Computed values

* rock-salt CaTe: DFT (PBEsol) mean phonon thermal conductivity κph at a temperature of 300 K 10.21 W/mK, orientation-averaged phonon thermal conductivity at 300 K for isotopically pure material 10.61 W/mK
* BiCuS2 (No. 62), -1.6% [001] uniaxial strain: PET-OMat-S+D3(BJ) (machine-learned potential) mean phonon thermal conductivity κph at a temperature of 300 K 2.793 W/mK, orientation-averaged phonon thermal conductivity at 300 K for isotopically pure material 2.799 W/mK; vs measured: unstrained BiCuS2 (Pnma): thermal conductivity 0.5 W/(m K) (300 K)
* AlB2N2P (No. 119), -3% [110] uniaxial strain: PET-OMAD-S+D3(BJ) (machine-learned potential) mean phonon thermal conductivity κph at a temperature of 300 K 76.22 W/mK, lattice thermal conductivity κ⊥ (normal to c) at 300 K 82.34 W/mK, κL,c(300 K) 63.98 W/mK, orientation-averaged phonon thermal conductivity at 300 K for isotopically pure material 78.33 W/mK
* β-Ga2O3 (No. 12): PET-OMAD-S (machine-learned potential) mean phonon thermal conductivity κph at a temperature of 300 K 15.56 W/mK, orientation-averaged phonon thermal conductivity at 300 K for isotopically pure material 15.71 W/mK; vs measured: thermal conductivity 0.2 W/(cm K) (β)
* Se2TeZn3 (No. 25): PET-OMat-S (machine-learned potential) (remark: doubtful) mean phonon thermal conductivity κph at a temperature of 300 K 7.878 W/mK, orientation-averaged phonon thermal conductivity at 300 K for isotopically pure material 8.130 W/mK
* GeSiC2 (P-6m2), +1.5% uniaxial strain along [1-100]: PET-OMAD-S+D3(BJ) (machine-learned potential) mean phonon thermal conductivity κph at a temperature of 300 K 39.58 W/mK, lattice thermal conductivity κ⊥ (normal to c) at 300 K 58.36 W/mK, κL,c(300 K) 2.029 W/mK, orientation-averaged phonon thermal conductivity at 300 K for isotopically pure material 41.77 W/mK
* AlB2N3 (No. 36), at 8 GPa: PET-MAD-S 1.6 (machine-learned potential) mean phonon thermal conductivity κph at a temperature of 300 K 126.3 W/mK, orientation-averaged phonon thermal conductivity at 300 K for isotopically pure material 131.4 W/mK
* KLi6BiO6 (R-3m): r2SCAN meta-GGA mean phonon thermal conductivity κph at a temperature of 300 K 7.189 W/mK, lattice thermal conductivity κ⊥ (normal to c) at 300 K 7.326 W/mK, κL,c(300 K) 6.916 W/mK, orientation-averaged phonon thermal conductivity at 300 K for isotopically pure material 7.282 W/mK
* 3R-S2W: PET-OMat-S+D3(BJ) (machine-learned potential) mean phonon thermal conductivity κph at a temperature of 300 K 124.2 W/mK, lattice thermal conductivity κ⊥ (normal to c) at 300 K 185.1 W/mK, κL,c(300 K) 2.594 W/mK, orientation-averaged phonon thermal conductivity at 300 K for isotopically pure material 168.3 W/mK; vs measured: S2W (P63/mmc): thermal conductivity 53 W/(m K) (bilayer), thermal conductivity 124 W/(m K) (in the basal plane, 295 K), thermal conductivity 2.9 W/(m K) (along c, 295 K, frequency-domain thermoreflectance)
* Cd3MgS3Se (No. 156): DFT (PBEsol) (remark: doubtful) mean phonon thermal conductivity κph at a temperature of 300 K 6.869 W/mK, κL,c(300 K) 4.660 W/mK, orientation-averaged phonon thermal conductivity at 300 K for isotopically pure material 7.065 W/mK
* NaYO2 (I41/amd): r2SCAN meta-GGA mean phonon thermal conductivity κph at a temperature of 300 K 8.618 W/mK, lattice thermal conductivity κ⊥ (normal to c) at 300 K 9.224 W/mK, κL,c(300 K) 7.407 W/mK, orientation-averaged phonon thermal conductivity at 300 K for isotopically pure material 8.620 W/mK
* As3Ga4P (No. 215): PET-OMAD-S (machine-learned potential) mean phonon thermal conductivity κph at a temperature of 300 K 27.20 W/mK, orientation-averaged phonon thermal conductivity at 300 K for isotopically pure material 27.61 W/mK
* Al2As3In (No. 44), at 2 GPa: PET-OMat-S+D3(BJ) (machine-learned potential) mean phonon thermal conductivity κph at a temperature of 300 K 19.75 W/mK, orientation-averaged phonon thermal conductivity at 300 K for isotopically pure material 19.77 W/mK
* MgO2Zn (No. 187): r2SCAN meta-GGA mean phonon thermal conductivity κph at a temperature of 300 K 28.61 W/mK, lattice thermal conductivity κ⊥ (normal to c) at 300 K 23.38 W/mK, κL,c(300 K) 39.08 W/mK, orientation-averaged phonon thermal conductivity at 300 K for isotopically pure material 29.73 W/mK
* Ge (No. 63): PET-OMat-S (machine-learned potential) mean phonon thermal conductivity κph at a temperature of 300 K 18.06 W/mK, orientation-averaged phonon thermal conductivity at 300 K for isotopically pure material 19.34 W/mK; vs measured: Ge (diamond, Fd-3m): thermal conductivity 0.6 W/(cm K), or 60 W/(m K) (300 K)
* Ta3N5 (Cmcm), +2.25% biaxial strain in the (010) plane: PET-OMAD-S (machine-learned potential) mean phonon thermal conductivity κph at a temperature of 300 K 8.388 W/mK, orientation-averaged phonon thermal conductivity at 300 K for isotopically pure material 8.389 W/mK